As measured, TaS3 (monoclinic, P21/m) has a density of 6.2 g/cm³ (X-ray diffraction). We ran r2SCAN+rVV10 on tantalum trisulfide (space group C2/m, No. 12) (spin polarisation off) and found that its density ρ is 6.33 g cm⁻³ and its cohesive energy E_c is 5.34 eV atom⁻¹. When TaSc23Te12S24 (space group Pmm2, No. 25) is calculated with HSEsol (remark: the magnetic order is undecided), the highest magnetic moment on any atom is 0.76 Bohr magnetons and the net magnetization is 0.02 T. When Co3MgB2 (space group P6/mmm, No. 191) is calculated with r2SCAN, the magnetic moment per atom is 0.0 Bohr magnetons per atom. We ran r2SCAN on Li3OF (space group Pm-3m, No. 221) and found that its bulk modulus K is 74 GPa. When AuNb2Ta (space group P4/nmm, No. 129) is calculated with PBEsol, the density ρ is 13.47 g cm⁻³, the energy relative to the most stable decomposition products is 24 meV/atom and the density of states at the Fermi energy is 0.78 per eV per atom. We ran HSE06 on Rb2Ge2Se5 (space group I-42m, No. 121) and found that its calculated electronic band gap is 2.5 eV. In the lab, MnB (Pnma) shows a band gap of 0 eV (a metal, no gap). When CrB-type manganese monoboride is calculated with r2SCAN, the calculated electronic band gap is 0.0 eV. We ran r2SCAN on PtLuP (space group P-6m2, No. 187) and found that its V/N is 18 Å³/atom. We ran r2SCAN on Pd7Fe2 (space group P-31m, No. 162) and found that its shear modulus G is 55 GPa and its Young's modulus E is 150 GPa. When RuRa2H6 (space group Fm-3m, No. 225) is calculated with HSE06, the calculated electronic band gap is 3.1 eV. We ran r2SCAN on Pt8Ru (space group I4/mmm, No. 139) and found that its calculated electronic band gap is 0.0 eV. When InCa4TlLi2O8 (space group I4mm, No. 107) is calculated with r2SCAN+rVV10, the V/N is 13 Å³/atom. We ran r2SCAN on dinickel germanide (space group P4/nmm, No. 129) and found that its calculated electronic band gap is 0.0 eV. When Cs3PF6Te (space group P4/mbm, No. 127) is calculated with r2SCAN+rVV10, the density ρ is 3.48 g cm⁻³, the energy relative to the most stable decomposition products is 117 meV/atom and the cohesive energy E_c is 3.76 eV atom⁻¹. When LuMgAlO4 (space group Pnma) is calculated with r2SCAN, the magnetic moment per atom is 0.0 Bohr magnetons per atom. As measured, Ga2S3 (Cc) has a volume of 21.34 Å³/atom (294 K, diffraction). We ran r2SCAN+rVV10 on gallium sesquisulfide (space group Cmc2_1, No. 36) and found that its V/N is 22 Å³/atom. We ran derived from the study of a defect (r2SCAN, against HSE06's band edges), and from the study of self-trapping (r2SCAN, with the carrier's self-interaction removed) on TaCs3O4 (space group Pnma, No. 62) and found that its energy cost of replacing a hole with a proton is -1.68 eV. When NbBiK2O6 (space group Pmc2_1, No. 26) is calculated with r2SCAN, the shear modulus G is 73 GPa and the Young's modulus E is 180 GPa. When RuTeSe (space group P2_13, No. 198) is calculated with r2SCAN+rVV10, the ΔH_f is -0.5 eV atom⁻¹. When Ni7Ge3 (space group C2/m, No. 12) is calculated with r2SCAN, the shear modulus G is 56 GPa and the Young's modulus E is 154 GPa. When Mo3Li2S4 (space group P1, No. 1) is calculated with QSGW with the vertex, the quasiparticle band gap from QSGW including vertex corrections is 2.06 eV and the vertex-corrected QSGW direct band gap is 2.16 eV. We ran r2SCAN on Hg7TiMg8 (space group P4/mmm, No. 123) and found that its V/N is 20 Å³/atom. We ran r2SCAN+rVV10, with faces that a learned potential relaxed and DFT didn't on RbHfON (space group P4/nmm) (face: (0 0 1)) and found that its E_form of a 5 nm particle from MLFF-relaxed slabs not re-relaxed in DFT is -2.121 eV atom⁻¹. We ran r2SCAN on Ta5C4H (space group I4/m, No. 87) and found that its magnetic moment per atom is 0.0 Bohr magnetons per atom.